Compound & Symmetry & Case & Functional & Remark & Result & measured \\
\hline
Al$_2$CaPd$_3$ & #191 & - & HSE & - & volume 17.8 Å³ per atom & - \\
InPd & #221 & - & r2SCAN-L & - & volume 17.8 Å³ per atom & - \\
Ca4Ta4SO13 & Pmma & far pair & MACE-MPA-0 (machine-learned potential) & - & interaction energy of the pair (negative for attraction) 0.246 eV & - \\
Rh2CuAl8 & C2/m & (010) surface, 13.6 Å film & DFT-LDA & - & density of states within about 0.2 eV of the Fermi level 0.294 states/eV per atom & - \\
Fe$_4$GeSiZr & #65 & - & MACE-MPA-0 (machine-learned potential) & - & formation energy -0.39 eV per atom & - \\
ordered Hf$_{0.5}$Ti$_{0.5}$Rh$_3$In$_2$ & #38 & - & MACE-MPA-0 (machine-learned potential) & - & formation energy -0.63 eV per atom & - \\
Cr$_2$Ti & #227 & Si-on-Ti substitution (Si$_\text{Ti}$), 1/8 substitution & r²SCAN & - & substitution energy 0.17 eV & - \\
Bi$_3$SbSe$_6$(0 1 0) slab & #11 & d$_{slab}$ = 6.1 Å & HSE & doubtful: the cells may differ in a second way, such as a distortion that only some of them made, so their differences needn't come from the stated change & ionization energy 5.54 eV & - \\
Cl$_2$Cs$_2$I$_2$Sn & #139 & - & HSE & - & volume 43.9 Å³ per atom & - \\
Ag$_3$Mg & #12 & neutral Ag monovacancy (V$_\text{Ag}$) (site 1 of 3), 32 atoms per supercell & HSE & - & density of states within about 0.4 eV of the Fermi level 0.223 states/eV per atom & - \\
Fe$_2$Pt$_3$(1 0 0) slab & #43 & d$_{slab}$ = 9.2 Å & DFT-LDA & - & magnetic moment 1.44 μB per atom & - \\
Cs2MnBr6 & - & (111) film, about 12 Å thick (on the ordered crystal's own axes), with K for the outermost Cs & r²SCAN & - & largest spin moment on one atom 3.259 μB & - \\
Cd$_2$Pb$_3$S$_5$ & #12 & In-on-Pb substitution (In$_\text{Pb}$) (site 1 of 2), 1/9 substitution & GGA-PBEsol & - & lattice constant a 6.987 Å; lattice constant b 4.012 Å; lattice constant c 16.50 Å; mean distance from the doped site to its 6 nearest neighbours 2.722 Å; change in volume per atom -1.176 % & - \\
C$_3$CsN$_3$NiS$_3$ & #14 & neutral N monovacancy (V$_\text{N}$) (site 2 of 3), 44 atoms per supercell & HSE & - & mean outward shift of the defect site's first shell of neighbours -1.126 Å; largest shift of a host atom 1.272 Å & - \\
Ag$_2$F$_5$Zn(1 1 0) slab & #63 & d$_{slab}$ = 8.0 Å & r²SCAN & - & ionization energy 6.87 eV & - \\
B$_3$N$_6$NaPb$_4$ & #229 & - & r²SCAN & - & Poisson's ratio (Hill average) 0.307; longitudinal speed of sound in a polycrystal 4.194 km/s; transverse speed of sound in a polycrystal 2.212 km/s; elastic Debye temperature 295.3 K & - \\
Au$_2$GaTe$_3$(0 1 0) slab & #9 & d$_{slab}$ = 13.1 Å & TASK & - & work function 4.97 eV & - \\
LaO$_4$V(0 0 1) slab & #88 & d$_{slab}$ = 5.9 Å & DFT-LDA & - & theoretical band gap 3.30 eV & LaO4V (P21/c): optical gap = 3.4 eV (roughly, from a Tauc plot that assumes an indirect gap, at room temperature, by diffuse reflectance, on a polycrystal) \\
GeHgK$_2$Se$_4$(1 0 0) slab & #121 & d$_{slab}$ = 4.0 Å & GGA-PBEsol & - & ionization energy 5.36 eV & - \\
P$_2$Rb$_4$Zn & #166 & - & GGA-PBEsol & doubtful & static dielectric constant 8.6 & - \\
BaAgZn2 & R-3m & - & HSE03 & - & density of states within about 0.4 eV of the Fermi level 0.599 states/eV per atom & - \\
CoGaHfNi(1 1 0) slab & #216 & d$_{slab}$ = 4.2 Å & PBEsol+DMFT & - & largest lasting moment of a d shell in the paramagnet 0.273 μB; largest instantaneous moment of a d shell 1.454 μB; mass enhancement of the quasiparticles 1.327 & - \\
GaMgNiSr(11-20) slab & #160 & d$_{slab}$ = 4.2 Å & HSE & doubtful & density of states within about 0.2 eV of the Fermi level 0.684 states/eV per atom & - \\
Co$_5$Ta(1 0 0) slab & #65 & d$_{slab}$ = 3.6 Å & PBEsol+DMFT & - & largest lasting moment of a d shell in the paramagnet 1.231 μB; largest instantaneous moment of a d shell 1.746 μB; mass enhancement of the quasiparticles 3.351 & - \\